First-principles data

[HSE06] GeMgN2 (P3m1), -0.8% [0001] uniaxial strain: calculated lowest direct band-gap energy E_dir = 1.208 eV [measured: GeMgN2 (Pna21): band gap = 4.28 eV (film, optical transmittance)]
[GW (G0W0@PBEsol)] As2Ga3P (P3m1), biaxial ε∥ = +1.5%, (0001) plane: calculated lowest direct band-gap energy E_dir = 0.921 eV
[GW (G0W0@PBE)] CdHgS2 (P3m1): calculated lowest direct band-gap energy E_dir = 0.624 eV
[PBE] wurtzite ClCu, biaxial ε∥ = -1%, (0001) plane: calculated lowest direct band-gap energy E_dir = 0.562 eV [measured: unstrained ClCu (sphalerite, F-43m): band gap = 3.4 eV (4.2 K, direct)]
[LDA] Pb8S3Se5 (Pm): calculated lowest direct band-gap energy E_dir = 0.230 eV
[HSE06] BiScSe2Te, ultrathin sheet: calculated lowest direct band-gap energy E_dir = 1.772 eV
[PBE] HfZr3S8 (P-4m2): calculated lowest direct band-gap energy E_dir = 0.865 eV
[revTPSS] AsBa2Cl2Cs (P-6m2), +0.75% [11-20] uniaxial strain: calculated lowest direct band-gap energy E_dir = 1.238 eV
[GW (G0W0@PBE)] GeO4Si (Cmmm), +0.8% [100] uniaxial strain: calculated lowest direct band-gap energy E_dir = 5.489 eV
[PBE+D3(BJ)] Cl8HfZr (P2), shear strain of +1.5% between the [100] and [010] directions: calculated lowest direct band-gap energy E_dir = 3.583 eV
[HSE06@PBE] Al2TaNbS8 (C2): calculated lowest direct band-gap energy E_dir = 2.661 eV
[HSE06@PBE] Hf2O6SnSr (P4/mmm): calculated lowest direct band-gap energy E_dir = 3.936 eV
[PBE] CaCdHg6S8 (P-42m): calculated lowest direct band-gap energy E_dir = 0.229 eV
[HSE06@PBE] α-Ga2O3 (R-3c), -1.2% biaxial strain in the (0001) plane: calculated lowest direct band-gap energy E_dir = 4.900 eV [measured: unstrained Ga2O3 (corundum, R-3c): smallest direct gap = 5.32 eV]
[PBE] FLi: calculated lowest direct band-gap energy E_dir = 9.392 eV [measured: band gap = 14.2 eV (bulk)]
[HSE06] BrCaH (P4/nmm): calculated lowest direct band-gap energy E_dir = 5.050 eV
[HSE06@PBE] AlB2N3 (C2/m), at p = 0.5 GPa: calculated lowest direct band-gap energy E_dir = 4.484 eV
[PBEsol] Bi2GeSb2Te7 (P3m1), shear strain of +2.25% between the [1-100] and [0001] directions: calculated lowest direct band-gap energy E_dir = 0.260 eV
[HSE06@PBE] Mo4SSe7 (Pm), biaxial ε∥ = -1.5%, (001) plane: calculated lowest direct band-gap energy E_dir = 1.443 eV
[HSE06@PBE] N8Pb3Si3 (R3): calculated lowest direct band-gap energy E_dir = 1.410 eV
[TPSS] WMoO6, sheet (remark: doubtful: the gap is so narrow that the bands may be crossed or inverted): calculated lowest direct band-gap energy E_dir = 0.929 eV
[rev-vdW-DF2] paraelectric ISSb, uniaxial strain ∥ [010]: +2.4%, transverse dimensions constant: calculated lowest direct band-gap energy E_dir = 1.594 eV [measured: unstrained ISSb (paraelectric, Pnma): smallest direct gap = 1.88 eV (along c, 298 K, E parallel to c, absorption edge)]
[GW (G0W0@LDA)] rutile F2Mg, biaxial ε∥ = -1.2%, (001) plane: calculated lowest direct band-gap energy E_dir = 11.86 eV [measured: unstrained F2Mg (P42/mnm): band gap = 12.2 eV]
[HSE06@PBE] B6P (R-3m), at p = 3 GPa: calculated lowest direct band-gap energy E_dir = 3.485 eV
[PBEsol] S4SnTi, ultrathin sheet, lattice fixed to that of TiSnSe4 (remark: doubtful: the gap is so narrow that the bands may be crossed or inverted): calculated lowest direct band-gap energy E_dir = 0.622 eV
[HSE03] HfSn3S8 (P-4m2), at 4.5 GPa: calculated lowest direct band-gap energy E_dir = 0.203 eV
[PBE] Na2Mn2PAs (P4mm): calculated lowest direct band-gap energy E_dir = 0.465 eV
[PBE+D3(BJ)] MoSe3TeW (P3m1), biaxial ε∥ = -1%, (0001) plane: calculated lowest direct band-gap energy E_dir = 0.884 eV
[GW (G0W0@PBE)] h-BN (P63/mmc), biaxial ε∥ = -1.2%, (0001) plane: calculated lowest direct band-gap energy E_dir = 5.320 eV [measured: BN (hexagonal (layered), P63/mmc): smallest direct gap = 6.42 eV (film, 300 K, photocurrent excitation spectroscopy)]
[PBE0@PBE] AlAs, biaxial ε∥ = -1.6%, (110) plane: calculated lowest direct band-gap energy E_dir = 3.536 eV [measured: unstrained AlAs (F-43m): smallest direct gap = 3.02 eV (at room temperature)]
[RPBE] Be2YN2Cl (P-6m2): calculated lowest direct band-gap energy E_dir = 1.731 eV
[HSE06@PBE] MoSe4W (P-3m1): calculated lowest direct band-gap energy E_dir = 1.956 eV [measured: MoSe4W (alloy, P63/mmc): smallest direct gap = 1.6 eV (80 K, reflectance)]